{"compound": "HgYAuGa", "space_group": "F-43m", "system": "on the lattice of MgYAuGa", "method": "DFT (PBEsol)", "remark": "doubtful", "Fermi velocity averaged over the Fermi surface [10⁵ m/s]": 8.674}
{"compound": "In4GaAs5", "space_group": "#44", "method": "hybrid DFT (HSE06)", "cell volume per atom [Å3/atom]": 27.3}
{"compound": "MgScSn2", "space_group": "#123", "method": "MACE-MPA-0 (machine-learned potential)", "bulk modulus B [GPa]": 57}
{"compound": "CoNi3Cu2In2", "space_group": "#69", "method": "PET-OMat-S (machine-learned potential)", "bulk modulus B [GPa]": 144}
{"compound": "ZnSiO3", "space_group": "C2/m", "method": "mBEEF", "remark": "doubtful: it includes the strain energy of another functional's geometry", "enthalpy of formation [eV per atom]": -2.27, "expt.": "ZnSiO3 (phase not stated): formation enthalpy -1260 kJ/mol (298 K)"}
{"compound": "Sb2SSe2", "space_group": "#12", "method": "rVV10", "VRH shear modulus G [GPa]": 16.32, "Hill Young's modulus EH [GPa]": 40.98, "frequency of the highest optical mode at Γ in the computed cell [cm-1]": 238.8, "ν (Hill average)": 0.255}
{"compound": "9R-BaRuO3", "space_group": "R-3m", "system": "+1.6% uniaxial strain along [0001]", "method": "SOGGA11", "mean density of states in a window of roughly ±0.4 eV centred on EF [states/eV per atom]": 0.592, "strain energy Es [meV per atom]": 1.858, "uniaxial normal stress (compression negative) [GPa]": 3.100}
{"compound": "MgBeZn2Se4", "space_group": "#156", "method": "HISS+SOC", "computed VBM–CBM gap [eV]": 3.29}
{"compound": "Mg6PtAg", "space_group": "#139", "method": "r²SCAN+rVV10", "mean density of states in a window of roughly ±0.2 eV centred on EF [states/eV per atom]": 0.262}
{"compound": "Cu3Ag", "space_group": "#187", "method": "r²SCAN+rVV10", "mean density of states in a window of roughly ±0.2 eV centred on EF [states/eV per atom]": 0.297, "Fermi velocity averaged over the Fermi surface [10⁵ m/s]": 11.02}
{"compound": "Sc3AsS2", "space_group": "#164", "method": "DFT (r2SCAN)", "enthalpy of formation [eV per atom]": -1.98}
{"compound": "SnPtS2Se2", "space_group": "P-6m2", "method": "r²SCAN+rVV10", "cell volume per atom [Å3/atom]": 21.9}
{"compound": "Ba2Zn4Bi3P", "space_group": "#21", "system": "(001) biaxial strain, ε = +3%", "method": "PET-MAD-S 1.6 (machine-learned potential)", "remark": "doubtful: it relaxed to a cell whose proportions differ from the given one's by over 8%", "lowest zone-center optical phonon frequency (negative if imaginary) [cm-1]": 26.25}
{"compound": "Nb2O5", "space_group": "C2/m", "system": "+0.8% uniaxial strain along [100]", "method": "DFT (r2SCAN)", "lowest zone-center optical phonon frequency (negative if imaginary) [cm-1]": 86.62, "average electronic part of the relative permittivity": 3.959, "mean long-wavelength refractive index": 1.990, "expt.": "unstrained Nb2O5 (B, C2/c): refractive index 2.64 (at 632.8 nm)"}
{"compound": "orthorhombic GeS", "method": "hybrid DFT (HSE06)", "computed direct gap Eg,dir [eV]": 1.776, "expt.": "smallest direct gap 1.6 eV (single crystal, room-temperature absorption)"}
{"compound": "TlGa3Al2N6", "space_group": "P3m1", "method": "SevenNet-0 (machine-learned potential)", "lowest zone-center optical phonon frequency (negative if imaginary) [cm-1]": 47.46}
{"compound": "HfWSi", "space_group": "#62", "method": "PET-OMat-S (machine-learned potential)", "cell volume per atom [Å3/atom]": 16.7}
{"compound": "In2Ga2PSbAsN", "space_group": "#6", "method": "hybrid DFT (HSE06)", "enthalpy of formation [eV per atom]": -0.10}
{"compound": "ScSbSe", "space_group": "#129", "system": "uniaxial ε_[001] = +4.5%, ε⊥ = 0", "method": "HISS+SOC", "computed VBM–CBM gap [eV]": 0.00}
{"compound": "HfZr2S4Se2", "space_group": "P-3m1", "method": "BEEF-vdW", "reciprocal of the direction-averaged inverse hole effective mass [m_e]": 0.334}
{"compound": "Mg2Cd3SSe4", "space_group": "R3m", "system": "+0.75% biaxial strain in the (0001) plane", "method": "hybrid DFT (HSE06)", "computed VBM–CBM gap [eV]": 2.04}
{"compound": "Be2ZnHgS4", "space_group": "P-42m", "system": "+0.5% biaxial strain in the (001) plane", "method": "PET-OMAD-S (machine-learned potential)", "cell volume per atom [Å3/atom]": 17.9}
{"compound": "Pb2ZrHfO6", "space_group": "#160", "method": "hybrid DFT (HSE06)", "enthalpy of formation [eV per atom]": -2.56}
{"compound": "PdIn2", "space_group": "#140", "method": "TM", "enthalpy of formation [eV per atom]": -0.43}
{"compound": "KCu4P3", "space_group": "#166", "method": "DFT (r2SCAN)", "cell volume per atom [Å3/atom]": 17.3}
{"compound": "As2Te5", "space_group": "#12", "method": "r²SCAN+D3(BJ)", "remark": "without LO-TO splitting", "top zone-centre optical mode [cm-1]": 208}
{"compound": "K2AgYI6", "space_group": "R3", "method": "DFT (PBEsol)", "enthalpy of formation [eV per atom]": -1.36}
{"compound": "TlIn3H4S4", "space_group": "#1", "method": "rVV10", "cell volume per atom [Å3/atom]": 22.9}
{"compound": "GaSnO3", "space_group": "P-31m", "method": "DFT (PBEsol)", "cell volume per atom [Å3/atom]": 14.7}
{"compound": "NaAsSe2", "space_group": "R-3m", "method": "DFT (PBEsol)", "VRH shear modulus G [GPa]": 27.52, "Hill Young's modulus EH [GPa]": 68.57, "C11 [GPa]": 95.98, "C12 [GPa]": 23.77, "C13 [GPa]": 26.03}
{"compound": "Y6Pt3AlGa2", "space_group": "#5", "method": "PET-OMat-S (machine-learned potential)", "Debye temperature from elastic constants [K]": 200.4}
{"compound": "Nb6NiGa", "space_group": "#200", "method": "SOGGA", "cell volume per atom [Å3/atom]": 16.2}